Q: What does optB88-vdW give for ordered W0.5Mo0.5Te2 (space group P-6m2)?
A: The volume is 27.3 Å³/atom.

Task: estimate the PBE result for CdSbS2Br (space group C2/m).
Answer: volume 25.8 Å³/atom
When it is measured, the volume is 24.56 Å³/atom (293 K, diffraction).

Q: What does MACE-MPA-0+D3(BJ) (machine-learned potential) give for Co4Ti4SbAs3 (space group P-43m)?
A: The volume is 15.1 Å³/atom.

Q: What does MACE-MPA-0+D3(BJ) (machine-learned potential) give for Ga3InSeS3 (space group P3m1)?
A: The volume is 24.0 Å³/atom.